Ge2 Si1 [P3m1], -2.25% biaxial strain in the (0001) plane, other dimensions held; HSEsol; calculated minimum direct band gap 1.749 eV
Ag1 B1 C4 N2 P2 [Cmm2]; DD-PBE0; calculated minimum direct band gap 5.510 eV
Al3 As8 B2 Ga3 [R3m]; DFT (r2SCAN); calculated minimum direct band gap 0.391 eV
YScIn2N4 [P4/mmm]; DFT (r2SCAN) (remark: doubtful); reciprocal of the direction-averaged inverse hole effective mass 0.606 m_0
NiAs-type TiS, -3.6% uniaxial strain along [1-100]; PET-MAD-S 1.6 (machine-learned potential); volume 14.6 Å3/atom [measured: unstrained TiS (P63/mmc): volume 15.18 Å³/atom (diffraction)]
GaAl3P2Sb2 [P-4m2], +1% uniaxial strain along [001]; PET-OMat-S (machine-learned potential); volume 25.2 Å3/atom
r-BN [R3m], +2% biaxial strain in the (0001) plane, other dimensions held; rev-vdW-DF2; lowest Γ-point phonon frequency excluding acoustic modes (imaginary reported as negative) 747.5 cm^-1
Sc2BiO2 [I4/mmm], on the lattice of Y2BiO2; SevenNet-0 (machine-learned potential) (remark: without LO-TO splitting); ω_max(Γ) 342 cm^-1
Hg1 O1 [I4/m], on the lattice of CdO; vdW-DF2; calculated minimum direct band gap 0.672 eV
Li3 P1 Te4 [I4̄2m]; DFT (LDA) (remark: doubtful); average high-frequency dielectric constant 8.397; long-wavelength refractive index n∞ averaged over polarisation directions 2.898
F6 Pd1 Ru1 [R3̄], +0.5% biaxial strain in the (0001) plane; DFT (r2SCAN); volume 13.0 Å3/atom
Au2 Ba1 P2 Sr1 [P3̄m1]; vdW-DF2; volume 27.1 Å3/atom
Nb3 Zr1 [Fm3̄m]; DFT (r2SCAN); DOS within ~0.2 eV of EF 1.597 states/eV per atom; Fermi-surface average of vF 4.607 10⁵ m/s; direction-averaged Drude plasma frequency 7.716 eV; ⟨ρλ⟩ (orientational average) 4.511 10⁻¹⁶ Ω m²
Ag2 Ba1 S2 [P3̄m1]; DFT (LDA); formation energy per atom -0.96 eV per atom
Cr2 Fe1 S4 [C2/m], at 3 GPa; HSE03; calculated VBM–CBM gap 0.00 eV
O6 Pb1 Sn1 Ti2 [Amm2], +1.2% biaxial strain in the (001) plane; DFT (r2SCAN); strain perpendicular to the (001) plane -2.804 %